Simulation summary

Task: estimate the HSE result for ordered Ta0.5Nb0.5Mo (Pmmm) (-3% biaxial strain in (010), no Poisson relaxation).
Answer: computed energy band gap 0.00 eV

Experiment gives GaAl2N3 (alloy, P63mc) a band gap of 4.87 eV (film, optical transmittance and reflectance).
Task: estimate the HSE result for GaAl2N3 (Amm2).
Answer: computed energy band gap 3.72 eV

Task: estimate the HSE result for Cd3HgS4 (R3m) (+2% biaxial strain in the (11-20) plane).
Answer: computed energy band gap 1.33 eV

Q: What does HSE give for Y4Co2Sn5 (C2/m) ((010) in-plane biaxial strain of -0.5%)?
A: The computed energy band gap is 0.00 eV.